First-principles data

| Formula | Symmetry | System | Method | Remark | Result | observed |
|---|---|---|---|---|---|---|
| Li2TaNbO6 | #38 | under biaxial strain of +4.5% in the (100) plane, other dimensions fixed | HSE06@PBE | - | theoretical band gap 5.47 eV | - |
| V2RuFe | #123 | under biaxial strain of +1.6% in the (100) plane, other dimensions fixed | RPBE | - | net moment 0.30 μB per atom | - |
| PtCuAl | #156 | under 9 GPa | GGA-PBEsol | without LO-TO splitting | top optical phonon 381 cm⁻¹ | - |
| PbZrO3 | #99 | under biaxial strain of +2% in the (001) plane | GGA-PBEsol | - | strain normal to the (001) plane -1.735 % | - |
| InGaSe2 | - | isolated sheet, uniaxial strain ε_yy = -0.8%, y in-plane and ⊥ shortest lattice vector | GGA-PBE | - | mean distance to the nearest neighbour 2.585 Å; height between the outermost atoms 5.136 Å; shortest distance from In to its first shell of neighbours 2.638 Å; longest distance from In to its first shell of neighbours 2.644 Å; transverse strain in the plane 0.212 % | - |
| GaAlSb2 | Cm | -0.8% uniaxial strain along [001] | DFT-LDA | - | theoretical band gap 0.26 eV | - |
| GeSb2Te4 | I-4m2 | - | DFT-LDA | - | lattice constant a 5.984 Å; lattice constant c 11.80 Å; density 6.495 g/cm³; mean distance to the nearest neighbour 2.949 Å | GeSb2Te4 (stable, layered, R-3m): density = 6.467 g/cm³ (calculated from lattice parameters) |
| MgCd2HgSe4 | #25 | [010] axis strained uniaxially by -3% | GGA-PBE | - | longest distance from Hg to its first shell of neighbours 2.703 Å; mean transverse strain 1.000 % | - |
| 1T-PtSe2 | #164 | under biaxial strain of -2% in the (0001) plane | PBE+D3(BJ) | - | lattice constant a 3.696 Å; lattice constant c 4.965 Å; density 9.979 g/cm³; mean distance to the nearest neighbour 2.511 Å; shortest distance from Se to its first shell of neighbours 2.511 Å; longest distance from Se to its first shell of neighbours 2.511 Å | unstrained PtSe2 (CdI2 type, P-3m1): a = 3.732, c = 5.072 Å; unstrained PtSe2 (P-3m1): density = 9.53 g/cm³ |
| Mn3Ag2Cu5 | P4/mmm | - | r2SCAN meta-GGA | - | density of states within about 0.2 eV of the Fermi level 0.402 states/eV per atom; spin polarisation near the Fermi level -25.19 %; largest spin moment on one atom 3.684 μB | - |
| Mn4Ni3Pd | #229 | under biaxial strain of +3% in the (111) plane | AM05 | - | density of states within about 0.4 eV of the Fermi level 0.798 states/eV per atom; largest spin moment on one atom 3.471 μB | - |
| Zn2Si2Se3Te3 | #8 | - | PBE+D3(BJ) | - | theoretical band gap 0.00 eV | - |
| molysite (FeCl3) | - | - | rVV10 | - | volume 22.8 Å³ per atom | volume = 23.04 Å³/atom (diffraction) |
| CuAu-ordered GaAlN2 | - | under 12 GPa | PET-OMAD-S (machine-learned potential) | - | enthalpy relative to the R-3m structure -128.1 meV/atom | - |
| Cu2ZnV3O8 | #12 | - | PBE+U | - | energy of formation -1.92 eV per atom | - |
| InGa3As2Sb2 | Amm2 | +3% biaxial strain in the (010) plane | GGA-PBE | - | energy relative to the unstrained cell 14.68 meV/atom; mean in-plane stress, positive in tension 2.710 GPa | - |
| fcc Ir | - | under 20 GPa | GGA-PBE | - | volume 13.7 Å³ per atom | Ir (Fm-3m) at ambient pressure: volume = 14.15 Å³/atom (diffraction) |
| AlH3 | R-3c | -2.4% biaxial strain in the (0001) plane, other dimensions held | DFT-LDA | doubtful | hole mass (harmonic mean over directions) 0.937 m_e | - |
| Al2SeS | - | isolated sheet, ε_biax = +1.5% in plane | GGA-PBEsol | - | energy relative to the unstrained cell 3.484 meV/atom; mean in-plane stress, positive in tension 1.431 N/m | - |
| Na6CS | #187 | - | GGA-PBEsol | - | volume 21.2 Å³ per atom | - |
| K2CuAsCl6 | #225 | - | rSCAN | - | hole mass (harmonic mean over directions) 0.353 m_e | - |
| Os2Fe3C | #92 | - | GGA-PBE | - | volume 11.5 Å³ per atom | - |
| SnGe4 | #119 | +0.75% shear, axes [100] and [001] | GGA-PBE | - | mean distance to the nearest neighbour 2.560 Å; shortest distance from Ge to its first shell of neighbours 2.522 Å; longest distance from Ge to its first shell of neighbours 2.656 Å | - |
| In4As3Sb | #38 | under biaxial strain of -3% in the (001) plane | GGA-PBE | - | energy relative to the unstrained cell 12.15 meV/atom; mean in-plane stress, positive in tension -2.153 GPa | - |